Simulation summary

cubic K<sub>2</sub>SiF<sub>6</sub> (space group Fm-3m, #225), (001)-plane biaxial strain: +2%; GGA-PBE; average volume per atom 16.2 Å³/atom [measured: unstrained K2SiF6 (Fm-3m): volume 14.99 Å³/atom (diffraction)]
PbCrSi (space group C2, #5); LDA; total magnetic moment per atom 0.60 μB per atom
orthorhombic tridymite (SiO<sub>2</sub>) (space group C222<sub>1</sub>, #20); GW (G₀W₀@PBEsol); computed energy gap 8.77 eV [measured: SiO2 (hexagonal, P3121): band gap 8.9 eV (direct)]
Li<sub>6</sub>SiWO<sub>8</sub> (space group P-42m, #111); GGA-PBE; E<sub>form</sub> -2.01 eV/atom
spinel CuAl<sub>5</sub>S<sub>8</sub>; PET-OMat-S+D3(BJ) (machine-learned potential); E<sub>form</sub> -1.13 eV/atom
K2GeAs2 (space group Ibam); r²SCAN; average volume per atom 30.9 Å³/atom [measured: volume 30.58 Å³/atom (diffraction)]
ordered Zn<sub>0.5</sub>Hg<sub>0.5</sub>Se<sub>0.5</sub>Te<sub>0.5</sub> (space group R3m, #160); MACE-MPA-0 (machine-learned potential); elastic stiffness constant C<sub>44</sub> 13.53 GPa; Voigt-Reuss-Hill Poisson ratio ν<sub>VRH</sub> 0.331; longitudinal sound speed in the polycrystalline material 3.077 km s⁻¹; S-wave velocity of the polycrystalline material 1.546 km s⁻¹; Debye temperature Θ<sub>D</sub> from the average sound velocity 165.7 K
SbAs<sub>7</sub> (space group Pm, #6), (100)-plane biaxial strain: +1%; PBE+D3(BJ); average volume per atom 22.2 Å³/atom
MgMnTe<sub>2</sub> (space group P-3m1, #164); SCAN (remark: not the ground state; doubtful: it includes the strain energy of another functional's geometry); E<sub>form</sub> -0.67 eV/atom
CdGeN2 (space group R3m); GGA-PBE; DOS within ~0.2 eV of E<sub>F</sub> 0.131 states/eV per atom
LuAu2B2C (space group I4/mmm); GGA-PBEsol; average volume per atom 13.3 Å³/atom
SrZrGaSb (space group Amm2), +1% uniaxial strain along [100]; GGA-PBE; longest Zr bond length in the first coordination shell 2.980 Å; ⟨ε<sub>⊥</sub>⟩ -0.720 %
1T-FeCl2 (space group P-3m1), started as octahedral (1T); r2SCAN+rVV10; DOS within ~0.2 eV of E<sub>F</sub> 0.696 states/eV per atom; average Fermi velocity 1.687 10⁵ m/s; DOS spin polarization near E<sub>F</sub> -100 %; highest spin moment of any atom 3.608 Bohr magnetons [measured: FeCl2 (hexagonal, R-3m): ordered moment 4.4 μB (for Fe, neutron diffraction)]
ZrCl3 (space group P63/mcm), +0.8% biaxial strain in the (0001) plane; r2SCAN+D3(BJ); a-axis lattice constant 6.394 Å; lattice parameter c 6.001 Å; density 3.088 g/cc; mean NN distance 2.544 Å; min. Zr–1NN distance 2.544 Å; longest Zr bond length in the first coordination shell 2.544 Å [measured: unstrained ZrCl3 (hexagonal): density 3 g/cm³; unstrained ZrCl3 (β-TiCl3 type, P63/mcm): a = 6.36 Å (X-ray diffraction)]
TaO<sub>2</sub>F (space group P4<sub>2</sub>/mmc, #131), (001)-plane biaxial strain: -3%; PET-OMat-S (machine-learned potential); average volume per atom 14.5 Å³/atom
Co<sub>2</sub>NiCu (space group Pmm2, #25), (001)-plane biaxial strain: -1.2%; GGA-PBEsol; a-axis lattice constant 2.431 Å; b-axis length 4.011 Å; lattice parameter c 4.300 Å; density 9.509 g/cc; mean NN distance 2.431 Å; min. Ni–1NN distance 2.431 Å